Computed values

| crystal | space group | system | lab value | method | remark | result |
|---|---|---|---|---|---|---|
| KLaSn2O6 | I-42m | - | - | SevenNet-0 (machine-learned potential) | - | lowest optical phonon frequency at Γ (imaginary shown as negative) -110.0 cm⁻¹ |
| SnGeSiO6 | P2 | - | - | WC | doubtful: it includes the strain energy of another functional's geometry | formation energy -1.85 eV/atom |
| FeF₂ | P4₂/mnm | - | volume = 12.17 Å³/atom (diffraction) | PET-OMat-S (machine-learned potential) | - | volume per atom 12.8 Å³ per atom |
| YAlO₃ | R-3c | +1% biaxial strain in the (0001) plane | - | GGA-PBE | - | strain perpendicular to the (0001) plane -0.464 % |
| HgPtF₆ | R-3m | on the lattice of PbPtF6 | - | GGA-PBEsol | - | mean distance to the closest neighbouring atom 2.034 Å; ⟨d⟩ from the Hg site to its 12 NNs 2.713 Å |
| ordered Hf₀.₅Zr₀.₅C | P4/mmm | - | - | GGA-PBEsol | - | unit-cell edge length a 3.280 Å; cell length c 4.637 Å; D_calc 9.778 g/cm^3; mean distance to the closest neighbouring atom 2.319 Å |
| Hf4TiSi5 | Immm | - | - | PET-OMat-S (machine-learned potential) | - | formation energy -0.52 eV/atom |
| TiTaS₂Te₂ | P-6m2 | at 1 GPa | - | rev-vdW-DF2 | - | volume per atom 21.9 Å³ per atom |